L12 MnNi₃ (Pm3̄m, #221) by vdW-DF-cx -> net magnetization 1.13 μB per atom [observed: saturation moment per atom = 1.1 μB (Cu3Au type, 0 K, ordered state)]
Cr1 Li1 Na1 O3 (P1, #1) by r2SCAN -> net magnetization 0.33 μB per atom
lithium chromium titanate (Imma, #74) by r2SCAN -> net magnetization 0.00 μB per atom
layered double perovskite BaLaCo₂O₆ by PBE (remark: doubtful) -> net magnetization 0.44 μB per atom [observed: saturation moment per atom = 0.4 μB (5 K, SQUID magnetometry)]
Co1 Hf1 La2 O6 (Fm3̄m, #225), constrained to the La₂CoTiO₆ lattice by PBEsol -> net magnetization 0.09 μB per atom
Co4 Fe3 Mn5 (Pmmm, #47) by PBE (remark: doubtful) -> net magnetization 0.40 μB per atom
Ta3Fe3S8 (R-3m) by PBE -> net magnetization 0.57 μB per atom
chromium mononitride (Fm3̄m, #225), constrained to the NbN lattice by PBEsol -> net magnetization 1.42 μB per atom
RuPd2Co3Si3 (Amm2), +2.25% shear strain between [001] and [100] by PBEsol -> net magnetization 0.23 μB per atom
O8 Ti1 V2 W1 (Pm, #6), +5.4% shear deformation between [010] and [001] by PBE -> net magnetization 0.27 μB per atom
Cu1 Ge1 In2 O6 (P6̄m2, #187), (112̄0) biaxial strain, ε = +3% by r2SCAN -> net magnetization 0.12 μB per atom
Al1 Ba2 F9 Ni1 (P2₁, #4) by r2SCAN -> net magnetization 0.15 μB per atom